According to DFT (PBEsol), Ag1 La1 Zn2 (space group No. 225) has an optical reflectance for 589 nm light of 63.65 %, an index of refraction at 589 nm of 2.361, an extinction coefficient κ (λ = 589 nm) of 3.833, an index of refraction at 193 nm of 1.296 and an extinction coefficient κ (λ = 193 nm) of 2.168.
At the DFT (r2SCAN) level, Ta3O8 (space group Pmma) (+1.5% uniaxial strain along [010]) shows a longest O bond length in the first coordination shell of 2.118 Å and a mean transverse normal strain of -0.155 %.
According to DFT (LDA), As1 Fe1 Ti1 (space group No. 189) has a formation energy from the elements of -0.33 eV per atom.
According to DFT (PBEsol), Ag5Pd3 (space group P2/m) has a density of states within about 0.2 eV of the Fermi energy of 0.391 states/eV per atom, a Hill-averaged shear modulus G$_{H}$ of 46.74 GPa, a polycrystalline Young's modulus (Hill) of 126.8 GPa, a Voigt-Reuss-Hill Poisson ratio ν$_{VRH}$ of 0.356, a polycrystalline longitudinal sound velocity of 4.304 km/s and a polycrystalline transverse sound velocity of 2.033 km/s.
According to DFT (PBEsol), LaMoO4 (space group I41/amd) (on the lattice of GdMoO4) has a magnetic moment of 0.15 μ_B/atom.
At the r²SCAN+rVV10 level, C18H16S2 (space group P21/c) (at 4.5 GPa) shows a computed bandgap of 2.51 eV.
According to vdW-DF-C09, Pb2 Sn1 Te4 Zn1 (space group No. 123) (pressure: 8 GPa) has a density of states within about 0.2 eV of the Fermi energy of 0.194 states/eV per atom.
At the DFT (PBEsol) level, In1 N1 Nd2 O3 (space group No. 107) shows an atomic volume of 14.6 A^3/atom.
When Mn3 Si1 (Fm-3m) is measured, the volume is 11.67 Å³/atom (diffraction). At the HISS level, Mn3 Si1 (space group No. 223) (remark: doubtful) shows an atomic volume of 16.0 A^3/atom.
At the DFT (r2SCAN) level, L12 VPd$_{3}$ (+1% equibiaxial strain in (001), other strain components zero) shows a maximum site-projected spin moment of 1.671 μB.
At the optB86b-vdW level, UPdSn (space group P63/mmc) shows a formation energy from the elements of -0.41 eV per atom.
At the MACE-MPA-0 (machine-learned potential) level, MgIr2Ga2 (space group P4/mbm) (remark: doubtful: the cell is unstable against strain in DFT) shows an elastic tensor component C$_{11}$ of 66.08 GPa, an elastic tensor component C$_{12}$ of 324.4 GPa, an elastic tensor component C$_{13}$ of 126.0 GPa, an elastic tensor component C$_{33}$ of 374.4 GPa and an elastic tensor component C$_{44}$ of 64.61 GPa.
According to AM05, Cr1 Fe1 Ir2 (space group No. 47) (remark: doubtful: it relaxed to a cell whose proportions differ from the given one's by over 8%) has a density of states within about 0.2 eV of the Fermi energy of 1.041 states/eV per atom, a ⟨v$_{F}$⟩ of 3.349 10⁵ m/s, a degree of spin polarisation around E$_{F}$ of 0.78 % and a maximum site-projected spin moment of 2.208 μB.
According to DFT (r2SCAN), Bi2 Ga4 In1 N3 (space group No. 160) has a density of states within about 0.2 eV of the Fermi energy of 0.269 states/eV per atom.
At the mBEEF level, Al1 Hf2 Mg1 Ni4 (space group No. 164) shows a computed bandgap of 0.00 eV.
At the DFT (r2SCAN) level, Ni1 P1 W1 (space group No. 189) (-3.6% [0001] uniaxial strain) shows a density of states within about 0.2 eV of the Fermi energy of 0.672 states/eV per atom, a strain energy per atom of 9.691 meV/atom and a uniaxial stress (+ tensile, − compressive) of -6.079 GPa.